First-principles data

At the r²SCAN+rVV10 level, VOF [Pna21] shows a volume of 10.6 Å³/atom. According to DFT-r2SCAN, Li8Tc6O25 [P1] (no spin) has a volume of 12.3 Å³/atom. At the DFT-r2SCAN level, orthorhombic KBePO4 [#33] shows a volume of 12.5 Å³/atom. Experiment gives it a volume of 12.51 Å³/atom (diffraction). According to DFT-r2SCAN, rhombohedral KAgLa2Se4 [#166] has a volume of 29.2 Å³/atom. At the DFT-r2SCAN level, tetragonal Pd2FeAl [#139] shows a volume of 14.1 Å³/atom. At the r²SCAN+U level, Mg2Ni4PtO8 [I4/mmm] shows a volume of 10.0 Å³/atom. According to DFT-PBEsol, rhombohedral ordered Sn0.2Ge0.8Te [#160] has a volume of 27.1 Å³/atom. At the DFT-PBE level, orthorhombic MnAlF5 [#63] shows a volume of 12.6 Å³/atom. As measured, it has a volume of 12.03 Å³/atom (diffraction).